Hf3Se5Te, free-standing 2D crystal, uniaxial strain of -1.6% parallel to the shortest primitive vector / DFT (LDA) / electron affinity χ 5.20 eV
ordered Sr0.5Ca0.5TiO3 (P4/mmm, tetragonal) / DFT-PBE / density 4.425 g/cm3 / average nearest-neighbor distance 2.110 Å / unit-cell parameter a 3.914 Å / lattice parameter c 7.824 Å / ⟨d⟩ from the Ti site to its 6 NNs 1.957 Å
ordered Sn1.5Ge1.5N4 (Pm, monoclinic), +2.25% biaxial (100) strain at constant perpendicular cell length / SevenNet-l3i5+D3(BJ) (machine-learned potential) / elastic strain energy 11.21 meV/atom / mean in-plane stress (negative in compression) 5.583 GPa
AgRb2PO4 (P21/m, monoclinic) / PBE0@PBE / computed direct band gap 4.807 eV
WSSe (P-3m1, trigonal) / PET-MAD-S 1.6 (machine-learned potential) (remark: doubtful: it includes the strain energy of another functional's geometry) / formation enthalpy -0.75 eV/atom
MgSiN2 (P3m1, trigonal), in the MgGeN2 lattice / DFT-PBEsol / average electron effective mass 0.23 m_0
SiGe (P21/m), +2.4% biaxial strain in the (001) plane, other dimensions held / GFN1-xTB (tight binding) (remark: doubtful: the gap is so narrow that the bands may be inverted) / average electron effective mass 0.19 m_0
W3NbS8 (P-6m2), +1.5% biaxial strain in the (0001) plane / PBE+D3(BJ) / unit-cell parameter a 3.236 Å / lattice parameter c 23.98 Å / density 6.880 g/cm3 / average nearest-neighbor distance 2.431 Å / shortest W–neighbor distance in the first coordination shell 2.424 Å / largest W–ligand distance in the first coordination shell 2.425 Å
ordered Hg0.25Cd0.75S0.5Se0.5 (P3m1, trigonal), +3% biaxial (0001) strain at constant perpendicular cell length / DFT-PBEsol / softest optical mode frequency at q = 0 (negative if unstable) 24.32 cm⁻¹
ZrPtSe4 (P2/m), +3.38% shear strain between [001] and [010] / rVV10 / elastic strain energy 2.262 meV/atom / τ 0.872 GPa
MnTe (Cmcm, orthorhombic) / rSCAN / net spin moment 0.00 μB/atom
Si2GeO6 (C222), -1% biaxial strain in the (100) plane / DFT-PBEsol / cell volume per atom 14.5 Å³/atom
RhPt2Ni (P3m1), on the lattice of CoPt2Ni / DFT (LDA) / net spin moment 0.39 μB/atom
CsO (Immm) / PET-MAD-S 1.6 (machine-learned potential) / cell volume per atom 26.3 Å³/atom; vs observed: volume 26.11 Å³/atom (diffraction)
HfTaTiVSi8 (Cm), +1% uniaxial strain along [010] / DFT-PBEsol / computed band gap 0.00 eV
Al2GaY2N5 (R3m, rhombohedral) / DFT-PBEsol / density 4.589 g/cm3 / average nearest-neighbor distance 1.973 Å / unit-cell parameter a 3.329 Å / lattice parameter c 42.02 Å / ⟨d⟩ from the Y site to its 4 NNs 2.187 Å